First-principles data

## Cu<sub>3</sub>Ni<sub>5</sub>Sn<sub>4</sub> (P3m1)
SevenNet-0 (machine-learned potential) results
remark: doubtful: it relaxed to a cell whose proportions differ from the given one's by over 8%
formation energy per atom: -0.1 eV atom⁻¹

## ordered Hg<sub>0.5</sub>Zn<sub>0.5</sub>Se<sub>0.5</sub>Te<sub>0.5</sub> (R3m)
GGA-PBEsol results
formation energy per atom: -0.3 eV atom⁻¹

## CoFeNi (I4mm)
MACE-MPA-0 (machine-learned potential) results
formation energy per atom: 0.0 eV atom⁻¹

## Ti2SeTe3 (P3m1)
GGA-PBEsol results
remark: doubtful: it includes the strain energy of another functional's geometry
formation energy per atom: -0.7 eV atom⁻¹

## Ge<sub>2</sub>NbO<sub>8</sub>Sc (I-4)
GGA-PBEsol results
formation energy per atom: -2.5 eV atom⁻¹

## O<sub>6</sub>Pb<sub>2</sub>SnZr (R3m)
GGA-PBE results
remark: doubtful: it includes the strain energy of another functional's geometry
formation energy per atom: -1.9 eV atom⁻¹

## Al<sub>3</sub>C<sub>3</sub>Er<sub>2</sub>V<sub>4</sub> (Cmcm)
GGA-PBE results
formation energy per atom: -0.5 eV atom⁻¹

## LiCuF2 (P4/mmm)
SevenNet-0 (machine-learned potential) results
remark: doubtful: it relaxed to a cell whose proportions differ from the given one's by over 8%
formation energy per atom: -1.9 eV atom⁻¹

## ordered Hf<sub>0.5</sub>Ti<sub>0.5</sub>WSi<sub>4</sub> (Amm2)
PBEsol+SOC results
remark: doubtful: it includes the strain energy of another functional's geometry
formation energy per atom: -0.3 eV atom⁻¹

## GaNbO<sub>4</sub> (P-4m2)
r²SCAN results
formation energy per atom: -2.5 eV atom⁻¹

## WMoSe2Te2 (P-6m2)
rVV10 results
formation energy per atom: -0.3 eV atom⁻¹

## Si<sub>2</sub>Sr (P4<sub>1</sub>32)
GGA-PBE results
formation energy per atom: -0.3 eV atom⁻¹
measured: Si2Sr (I41/amd): formation enthalpy = -120.9 kJ/mol, or -0.4177 eV/atom (298 K, Knudsen effusion mass spectrometry and weight loss)